DFT results

Formula, Space group, System, Functional, Result, measured
Co3Ni3Pt2, Pmmn, 2 + 2 superlattice, MACE-MPA-0 (machine-learned potential), incompressibility 220 GPa, -
Zn4SSeTe2, I-4, -, PET-MAD-S 1.6+D3(BJ) (machine-learned potential), shear modulus (VRH average) 27.38 GPa; VRH-averaged elastic modulus E 70.96 GPa; C11 80.88 GPa; C12 46.14 GPa; C13 46.58 GPa; C33 80.98 GPa, -
Nb6TeS, "P-3, No. 147", superlattice period 3 + 3, PBEsol, V/N 16.8 Å^3/atom, -
ZnSbP, "R3m, No. 160", -, PBEsol, average DOS within approximately ±0.4 eV of the Fermi level 0.307 states/eV per atom, -
MgCdScN, P2/m, 1 + 1 superlattice, HSE06, average DOS within approximately ±0.4 eV of the Fermi level 0.359 states/eV per atom, -
Ga2Au6CaBa, "P4mm, No. 99", superlattice period 1 + 1, HSE06, average DOS within approximately ±0.4 eV of the Fermi level 0.337 states/eV per atom, -
NiCuCo4Ru6, "P3m1, No. 156", superlattice period 2 + 2, MACE-MPA-0 (machine-learned potential), ΔHf 0.13 eV per atom, -
Cd3Tl3Zr, "R3m, No. 160", superlattice period 2 + 2, PET-MAD-S 1.6 (machine-learned potential), ΔHf -0.01 eV per atom, -
AlZnY2, "P4/mmm, No. 123", -, r2SCAN, V/N 23.0 Å^3/atom, -
YScN2, P4/nmm, 2 + 2 superlattice, r2SCAN, incompressibility 182 GPa, -
Y2Sr2O4IBr, "P4mm, No. 99", superlattice period 2 + 2, r2SCAN, V/N 22.0 Å^3/atom, -
Y2CSe, "R3m, No. 160", -, HSE06, calculated band gap Eg 1.00 eV, -
VMo2, P-3m1, -, PBEsol, C33 380.5 GPa; C44 129.2 GPa; VRH Poisson's ratio 0.315; longitudinal wave velocity of the polycrystalline aggregate 6.582 km/s; isotropic aggregate VS 3.421 km/s; Debye temperature (elastic) 467.5 K, -
Ni2SrBaS6, "P-6m2, No. 187", superlattice period 1 + 1, PET-OMat-S (machine-learned potential), V/N 21.2 Å^3/atom, -
Y8ON, "C2, No. 5", superlattice period 1 + 1, PBEsol, average DOS within approximately ±0.4 eV of the Fermi level 1.230 states/eV per atom, -
NaAgCd2In2S6, Pc, 2 + 2 superlattice, PET-OMat-S (machine-learned potential), ΔHf -0.64 eV per atom, -
L12 Ni3Sn, -, -, PBEsol, ρ 9.837 g/cm³; average nearest-neighbor distance 2.601 Å; unit cell dimension a 3.678 Å; mean separation ⟨d⟩ between tin and its 12 closest neighbors 2.601 Å, a = 3.735 Å (diffraction)
AgLi3H4Se4, "P2, No. 3", -, PBEsol, conduction-band effective mass 0.35 m_e, -
CdPbSTe, "R3m, No. 160", -, LDA, ΔHf -0.38 eV per atom, -
CuZr2AsP, "P3m1, No. 156", superlattice period 4 + 4, PET-MAD-S 1.6 (machine-learned potential), ΔHf -1.08 eV per atom, -
chalcopyrite zinc germanium arsenide, "I-42d, No. 122", -, HSE06, V/N 22.7 Å^3/atom, volume = 22.40 Å³/atom (diffraction)
SnPbSe2, -, "nanosheet, double layer, interlayer rotation 180°, Pb at the Sn top site", HSE06, calculated band gap Eg 0.00 eV, -
rock-salt indium arsenide, "Fm-3m, No. 225", -, SOGGA, incompressibility 76 GPa, "bulk modulus = 40.6 GPa (rock-salt, high-pressure phase, extrapolated to zero pressure, EDXD)"
delta-AuSn, P63/mmc, -, r²SCAN+D3(BJ)-ATM, calculated band gap Eg 0.00 eV, "band gap = 0 eV (B8_1, a metal, no gap)"
MoCs2I6, "P-3m1, No. 164", -, r2SCAN, average DOS within approximately ±0.4 eV of the Fermi level 0.548 states/eV per atom; spin polarization ratio near the Fermi energy 67.76 %; maximum local spin moment 1.962 Bohr magnetons, -
CoNiSi2, P21/m, 4 + 4 superlattice, PBEsol, V/N 11.1 Å^3/atom, -
NiAs-type SnIr, "P63/mmc, No. 194", -, r2SCAN, V/N 19.5 Å^3/atom, volume = 19.05 Å³/atom (diffraction)
Mg2SrBaP2H2, "P3m1, No. 156", superlattice period 1 + 1, DD-RSH-CAM, calculated band gap Eg 2.46 eV, -
TaNbCo6, P4/mmm, 2 + 2 superlattice, PET-OMat-S (machine-learned potential), ΔHf -0.20 eV per atom, -
LuY, "P-6m2, No. 187", superlattice period 1 + 1, r²SCAN+SOC, ΔHf 0.01 eV per atom, -
BiRu2Sb, "Pmc21, No. 26", superlattice period 1 + 1, PBEsol, average DOS within approximately ±0.4 eV of the Fermi level 0.928 states/eV per atom, -
Y3PSb2, "I4/mmm, No. 139", -, PET-OMAD-S (machine-learned potential), shear modulus (VRH average) 41.15 GPa; VRH-averaged elastic modulus E 103.0 GPa; C11 118.2 GPa; C12 67.02 GPa; C13 19.27 GPa; C33 173.1 GPa, -